Compound; Space group; System; measured; Method; Remark; Result
wurtzite ZnS; -; +0.8% (0001) biaxial strain; "unstrained ZnS (F-43m): thermal conductivity = 27 W/(m K) (300 K); unstrained ZnS (phase not stated): thermal conductivity = 0.27 W/(cm K) (300 K, pulse method); unstrained ZnS (wurtzite, P63mc): thermal conductivity = 27 W/(m K) (in the basal plane)"; PET-OMat-S (machine-learned potential); -; "lattice thermal conductivity at 300 K, averaged over x, y and z 28.73 W/m-K; lattice contribution to the thermal conductivity normal to the c axis at 300 K 28.30 W/m-K; phonon thermal conductivity along the c-axis at 300 K 29.61 W/m-K; κ_l,avg (300 K, no isotope scattering) 30.94 W/m-K"
zinc-blende ZnSe; F-43m; -2.4% uniaxial strain along [001]; unstrained ZnSe (F-43m): thermal conductivity = 18 W/(m K) (300 K, CVD material), thermal conductivity = 0.2 W/(cm K), thermal conductivity = 18 W/(m K) (polycrystal, CVD); PET-OMat-S (machine-learned potential); -; "lattice thermal conductivity at 300 K, averaged over x, y and z 15.85 W/m-K; lattice contribution to the thermal conductivity normal to the c axis at 300 K 15.87 W/m-K; phonon thermal conductivity along the c-axis at 300 K 15.82 W/m-K; κ_l,avg (300 K, no isotope scattering) 16.68 W/m-K"
In2AlN3; P-3m1, No. 164; -; -; PET-OMat-S (machine-learned potential); -; "lattice thermal conductivity at 300 K, averaged over x, y and z 4.858 W/m-K; lattice contribution to the thermal conductivity normal to the c axis at 300 K 4.650 W/m-K; phonon thermal conductivity along the c-axis at 300 K 5.274 W/m-K; κ_l,avg (300 K, no isotope scattering) 4.860 W/m-K"
chalcopyrite NaPN2; -; +1.5% (001) biaxial strain; -; PET-OMAD-S (machine-learned potential); -; "lattice thermal conductivity at 300 K, averaged over x, y and z 15.52 W/m-K; lattice contribution to the thermal conductivity normal to the c axis at 300 K 17.63 W/m-K; phonon thermal conductivity along the c-axis at 300 K 11.29 W/m-K; κ_l,avg (300 K, no isotope scattering) 15.53 W/m-K"
C; Fd-3m; -2% biaxial strain in the (001) plane; unstrained C (diamond, Fd-3m): thermal conductivity = 2000 W/(m K) (293 K), thermal conductivity = 2000 W/(m K) (type I); PET-MAD-S 1.6 (machine-learned potential); -; "lattice thermal conductivity at 300 K, averaged over x, y and z 2585 W/m-K; lattice contribution to the thermal conductivity normal to the c axis at 300 K 2544 W/m-K; phonon thermal conductivity along the c-axis at 300 K 2666 W/m-K; κ_l,avg (300 K, no isotope scattering) 3534 W/m-K"
ordered AlAs0.5P0.5; P-4m2, No. 115; (3,3) superlattice; -; PET-OMat-S+D3(BJ) (machine-learned potential); -; "lattice thermal conductivity at 300 K, averaged over x, y and z 37.30 W/m-K; lattice contribution to the thermal conductivity normal to the c axis at 300 K 42.99 W/m-K; phonon thermal conductivity along the c-axis at 300 K 25.92 W/m-K; κ_l,avg (300 K, no isotope scattering) 37.30 W/m-K"
rhombohedral LaAlO3; R-3c; -0.5% biaxial strain in the (0001) plane; unstrained LaAlO3 (R-3c): thermal conductivity = 9 W/(m K) (295 K), thermal conductivity = 0.32 W/(cm K), or 32 W/(m K) (single crystal, substrate at superconducting YBCO bolometer operating temperature), thermal conductivity = 11.5 W/(m K) (295 K, dc heated bar); PET-OMat-S (machine-learned potential); -; "lattice thermal conductivity at 300 K, averaged over x, y and z 6.548 W/m-K; lattice contribution to the thermal conductivity normal to the c axis at 300 K 5.959 W/m-K; phonon thermal conductivity along the c-axis at 300 K 7.725 W/m-K; κ_l,avg (300 K, no isotope scattering) 6.553 W/m-K"
YInN2; R-3m, No. 166; -; -; PET-OMat-S+D3(BJ) (machine-learned potential); doubtful; "lattice thermal conductivity at 300 K, averaged over x, y and z 7.390 W/m-K; lattice contribution to the thermal conductivity normal to the c axis at 300 K 7.940 W/m-K; phonon thermal conductivity along the c-axis at 300 K 6.292 W/m-K; κ_l,avg (300 K, no isotope scattering) 7.393 W/m-K"
CuAu-ordered InGaP2; P-4m2; -; -; PET-OMAD-S (machine-learned potential); -; "lattice thermal conductivity at 300 K, averaged over x, y and z 47.18 W/m-K; lattice contribution to the thermal conductivity normal to the c axis at 300 K 49.94 W/m-K; phonon thermal conductivity along the c-axis at 300 K 41.66 W/m-K; κ_l,avg (300 K, no isotope scattering) 48.63 W/m-K"
B2NP; P3m1, No. 156; +0.75% (0001) biaxial strain; -; PET-OMat-S (machine-learned potential); -; "lattice thermal conductivity at 300 K, averaged over x, y and z 28.46 W/m-K; lattice contribution to the thermal conductivity normal to the c axis at 300 K 22.36 W/m-K; phonon thermal conductivity along the c-axis at 300 K 40.66 W/m-K; κ_l,avg (300 K, no isotope scattering) 29.16 W/m-K"
AlB2N3; I-4m2, No. 119; +1% (100) biaxial strain; -; PET-OMat-S (machine-learned potential); -; "lattice thermal conductivity at 300 K, averaged over x, y and z 137.9 W/m-K; lattice contribution to the thermal conductivity normal to the c axis at 300 K 160.4 W/m-K; κ_l,avg (300 K, no isotope scattering) 147.5 W/m-K"
zinc-blende GaAs; F-43m; -; thermal conductivity = 0.46 W/(cm K) (high resistivity); DFT-PBEsol; -; lattice thermal conductivity at 300 K, averaged over x, y and z 35.56 W/m-K
frankdicksonite (BaF2); -; -; thermal conductivity = 11.3 W/(m K) (single crystal, 303 K); PET-OMat-S (machine-learned potential); -; "lattice thermal conductivity at 300 K, averaged over x, y and z 5.122 W/m-K; κ_l,avg (300 K, no isotope scattering) 5.131 W/m-K"
β-SrCN2; -; +1.6% (0001) biaxial strain; -; DFT-PBEsol; doubtful; "lattice thermal conductivity at 300 K, averaged over x, y and z 8.426 W/m-K; lattice contribution to the thermal conductivity normal to the c axis at 300 K 8.165 W/m-K; phonon thermal conductivity along the c-axis at 300 K 8.949 W/m-K; κ_l,avg (300 K, no isotope scattering) 8.454 W/m-K"
ThCr2Si2-type BaCu2S2; -; -1.5% (001) biaxial strain; unstrained BaCu2S2 (I4/mmm): thermal conductivity = 0.86 W/(m K) (polycrystal, 295 K, laser flash); PET-MAD-S 1.6 (machine-learned potential); -; "lattice thermal conductivity at 300 K, averaged over x, y and z 1.923 W/m-K; lattice contribution to the thermal conductivity normal to the c axis at 300 K 1.982 W/m-K; phonon thermal conductivity along the c-axis at 300 K 1.804 W/m-K; κ_l,avg (300 K, no isotope scattering) 1.933 W/m-K"
zinc blende AlP; F-43m, No. 216; -1% (001) biaxial strain; "unstrained AlP (cubic, F-43m): thermal conductivity = 92 W/(m K); unstrained AlP (sphalerite, F-43m): thermal conductivity = 92 W/(m K) (300 K); unstrained AlP (zincblende, F-43m): thermal conductivity = 90 W/(m K) (298 K)"; PET-OMat-S (machine-learned potential); -; "lattice thermal conductivity at 300 K, averaged over x, y and z 89.35 W/m-K; lattice contribution to the thermal conductivity normal to the c axis at 300 K 87.45 W/m-K; phonon thermal conductivity along the c-axis at 300 K 93.16 W/m-K; κ_l,avg (300 K, no isotope scattering) 89.35 W/m-K"